Computed values

formula & symmetry & case & theory & remark & result & expt. \\
\hline
MoV2B6 & P6/mmm & - & DFT (PBE) & - & volume 8.2 Å³ per atom & - \\
NbCrSr2O6 & I4/m & - & r2SCAN meta-GGA & - & energy to give off O2 9.34 eV per molecule; mass that the first step gives off as O2 5.8 % & - \\
BeB2O4 & Cc & without spin polarization & r2SCAN meta-GGA & - & bulk modulus 238 GPa & - \\
Al2Eu3P4 & C2/c & U: 5, valence: 2 & r2SCAN+U, with Eu²⁺ and U = 5 eV & - & position of the highest filled 4f level by r2SCAN+U -1.0 eV; position of the lowest empty 4f level by r2SCAN+U 9.1 eV & - \\
Rb2WBr6Cl & I41/amd & - & r2SCAN meta-GGA & - & volume 36.1 Å³ per atom & - \\
TlBiTe2 & R-3m & - & r2SCAN+rVV10 & - & energy to give off solid Te 0.56 eV per Te atom; mass that the first step gives off as Te 25.4 % & - \\
CoCsS2 & Cmce & - & r2SCAN meta-GGA & - & volume 28.5 Å³ per atom & - \\
PdSrO2 & Cmcm & - & r2SCAN meta-GGA & - & magnetic moment 0.00 μB per atom & - \\
half-Heusler CdLiAs & F-43m & - & r2SCAN meta-GGA & - & calculated band gap 0.44 eV & - \\
Cu2Na3As2 & Pm & - & r2SCAN meta-GGA & the magnetic order is undecided & largest atomic moment 0.05 μB; magnetisation 0.02 T; size of the spin polarisation at Fermi level 33 %; lead of parallel spins over the best other order 1 meV per magnetic atom & - \\
CrSiO2F2 & Cmcm & - & r2SCAN+rVV10 & - & bulk modulus 63 GPa & - \\
Hg2NaO2I & P6222 & - & r2SCAN+rVV10 & - & volume 21.2 Å³ per atom & volume 21.50 Å³/atom (diffraction) \\